## CuAu-ordered InGaP2 (P-4m2, tetragonal)
SevenNet-l3i5 (machine-learned potential) results
V/N: 23.5 Å³/atom

## Fe2HfSi2 (Pbcm, orthorhombic)
DFT (PBE) results
V/N: 13.1 Å³/atom

## WMoN2 (Imm2), +1.6% biaxial strain in the (010) plane
DFT (PBEsol) results
V/N: 10.1 Å³/atom

## Sc2Mo4Al3C3 (Cmcm), -1.6% biaxial strain in the (001) plane
DFT (PBE) results
V/N: 14.0 Å³/atom

## AgCu2AuSn2 (I4mm), at 3 GPa
PET-OMat-S (machine-learned potential) results
V/N: 18.1 Å³/atom

## K3LiO2 (Pn-3m, cubic), at 8 GPa
DFT (PBEsol) results
V/N: 16.1 Å³/atom

## rock salt SrSe (Fm-3m, cubic)
PBE+D3 results
V/N: 30.4 Å³/atom
lab value: volume = 30.23 Å³/atom (diffraction)

## SnCdS2 (P4/mmm, tetragonal)
rVV10 results
V/N: 23.3 Å³/atom